DFT results

When TaVO₅ [No. 6] is calculated with PBE, the a is 3.840 Å, the unit-cell parameter b is 3.667 Å, the cell length c is 6.527 Å, the theoretical density is 5.734 g/cc, the average nearest-neighbor distance ⟨d_NN⟩ is 1.823 Å and the conventional unit-cell parameter β is 100.7 degrees. When Al2TeSe [R3m] is calculated with PBE+D3, the electron effective mass is 0.38 m_0. When manganese metagermanate [No. 161] (-1.2% equibiaxial strain in (0001)) is calculated with PBE, the a is 5.135 Å, the cell length c is 13.45 Å, the theoretical density is 5.694 g/cc, the average nearest-neighbor distance ⟨d_NN⟩ is 1.935 Å, the minimum distance from O to its nearest neighbors is 1.901 Å and the longest O bond length in the first coordination shell is 2.295 Å. As measured, unstrained MnGeO3 (orthopyroxene, Pbca) has a density of 4.777 g/cm³ (calculated from lattice constants, X-ray diffraction). When cobalt monophosphide [No. 194] is calculated with r²SCAN, the volume per atom is 11.7 A^3/atom. In the lab, CoP (Pnma) shows a volume of 11.66 Å³/atom (diffraction). We ran r²SCAN on Sb₂FeAlO₆ [No. 12] (remark: doubtful) and found that its maximum spin magnetic moment on a single atom is 2.345 μ_B. We ran LDA on In₂PSb [No. 160] and found that its density of states N(E) averaged over approximately E_F ± 0.2 eV is 0.059 states/eV per atom. We ran PBE+D3(BJ) on CdZnSSe [P3m1] and found that its volume per atom is 23.7 A^3/atom. When K₂PbSnICl₅ [No. 47] is calculated with PBE, the formation energy from the elements is -1.31 eV per atom. We ran LDA on yttrium diboride [No. 191] (using the ScB₂ cell parameters) and found that its density of states N(E) averaged over approximately E_F ± 0.2 eV is 0.408 states/eV per atom and its mean carrier speed at the Fermi energy is 5.255 10⁵ m/s. We ran HSE06 on an ultrathin sheet of ScGe₂SbS₅ (uniaxial Δa/a_0 = -2%, with a the shortest lattice vector) and found that its calculated E_g^dir is 1.211 eV. When ZrTiN2 [Pmmn] is calculated with LDA, the density of states N(E) averaged over approximately E_F ± 0.2 eV is 0.363 states/eV per atom. When Ag2TaSbO6 [R-3] is calculated with PBEsol, the volume per atom is 11.9 A^3/atom. When NbTi₂MoC₄ [No. 35] is calculated with PBEsol, the density of states N(E) averaged over approximately E_F ± 0.2 eV is 0.781 states/eV per atom. We ran PBE on Mg₂GeZnO₄ [No. 160] and found that its volume per atom is 10.7 A^3/atom. We ran PBEsol on PdAgCuBi [No. 156] (using the PdAgCuIn cell parameters) and found that its product of resistivity and electron mean free path along the c direction is 11.96 10⁻¹⁶ Ω m². We ran PET-OMAD-S+D3(BJ) (machine-learned potential) on Hf4Se7Te [Pm] and found that its volume per atom is 23.1 A^3/atom. When tetragonal perovskite barium titanate is calculated with GW (G₀W₀@PBE), the calculated E_g^dir is 3.843 eV. Measurements on it find a smallest direct gap of 3.05 eV (tetragonal, single crystal, 298 K, from k^2 extrapolation, optical absorption edge). When lithium oxychloride [No. 221] (+0.75% equibiaxial strain in (111)) is calculated with PBEsol, the volume per atom is 11.5 A^3/atom. We ran LDA on GaIn2As3 [Cmcm] and found that its density of states N(E) averaged over approximately E_F ± 0.4 eV is 0.496 states/eV per atom. When Cd₅S₂Se₃ [No. 12] (applied [100]–[010] shear of +6.75%) is calculated with PBE+D3 (remark: doubtful), the density of states N(E) averaged over approximately E_F ± 0.2 eV is 0.102 states/eV per atom. We ran revPBE on Al₂Cu [No. 164] ([1-100] axis strained uniaxially by +1.5%) and found that its volume per atom is 15.0 A^3/atom. Experimentally, unstrained Al2Cu (I4/mcm) has a volume of 14.96 Å³/atom (diffraction). We ran PBEsol on ZrTi2N2O [I4mm] and found that its density of states N(E) averaged over approximately E_F ± 0.2 eV is 0.517 states/eV per atom. We ran PBEsol on CaCu5-type LaNi5 [P6/mmm] (at 8 GPa) and found that its a is 4.842 Å, its cell length c is 3.868 Å, its theoretical density is 9.142 g/cc, its average nearest-neighbor distance ⟨d_NN⟩ is 2.455 Å, its minimum distance from La to its nearest neighbors is 2.795 Å and its longest La bond length in the first coordination shell is 3.099 Å. Measurements on LaNi5 (P6/mmm) at ambient pressure find a = 5.017, c = 3.987 Å (quoted from Buschow and van Mal) and a density of 8.3 g/cm³ (298 K, as-cast). We ran LDA on Fe₂GaP [No. 4] (+4.5% equibiaxial strain in (001)) and found that its calculated energy gap is 0.00 eV.